DFT results

We ran PBEsol on As_Se (site 8 of 9) in ordered CdS0.1Se0.9 in P1 (1-in-18 replacement) (remark: doubtful: the moment doesn't fit the electron count, so bands are partly filled on this k-mesh) and found that its total spin moment per cell is 0.555 μ_B and its max. atomic spin moment m_s is 0.129 μ_B.
We ran PBE on neutral Pt_Bi in half-Heusler lanthanum platinum bismuthide (24-atom simulation cell) and found that its mean radial shift ⟨Δr⟩ of the defect's first neighbours (negative if inward) is 0.136 Å and its greatest distance moved by any host atom is 0.136 Å.
When the (010) surface of CoNiSi2 in Pmc21 (11.6 Å film) is calculated with PBEsol (remark: doubtful: it includes the strain energy of another functional's geometry), the surface energy is 3.30 J/m^2.
We ran HSE06@PBE on CsTlClI in P4mm and found that its computed largest energy gap near the Fermi level is 3.335 eV and its computed highest occupied to lowest unoccupied eigenvalue gap is 3.335 eV.
When the (0001) surface of corundum (alumina) (8.8 Å thick film) is calculated with PBEsol+D3(BJ) (remark: doubtful: it includes the strain energy of another functional's geometry), the surface energy is 2.37 J/m^2. Measurements on Al2O3 (R-3c) find a mean surface energy of 1 J/m² (from equilibrium with liquid nickel, sessile drop).
We ran PBE on the (010) surface of ordered Ga0.75Al0.25As in Cm (4.0 Å thick film) (remark: doubtful: it includes the strain energy of another functional's geometry) and found that its surface energy is 0.47 J/m^2.
When In_Sn (6-fold site) in Sn3Ge2SiN8 in C2/m (1-in-6 replacement) is calculated with PBEsol, the a-axis lattice constant is 10.46 Å, the unit cell dimension b is 6.040 Å, the lattice parameter c is 6.111 Å, the mean dopant–neighbour distance over the 6 closest atoms is 2.177 Å and the ΔV/V (per-atom volumes) is 0.326 %.
When ordered GaTe0.5S0.5 in R3m is calculated with r2SCAN+D3(BJ), the average electron effective mass is 0.20 mₑ.
When CuPt-type In0.5Al0.5P is calculated with PBE+D3(BJ), the volume per atom is 22.9 Å³/atom.
We ran HSE06 on Ag_Pb in tetragonal perovskite lead titanate (x_Ag = 25%) (remark: doubtful) and found that its total spin moment per cell is 0.249 μ_B and its max. atomic spin moment m_s is 0.059 μ_B.
When Ga8As7S in P-4m2 (far configuration) is calculated with PBE, the computed highest occupied to lowest unoccupied eigenvalue gap is 0.000 eV.
We ran EAM (force field) on intermetallic AuCu3 in R-3m and found that its volume per atom is 12.9 Å³/atom. Experiment gives AuCu3 (Pm-3m) a volume of 13.08 Å³/atom (diffraction).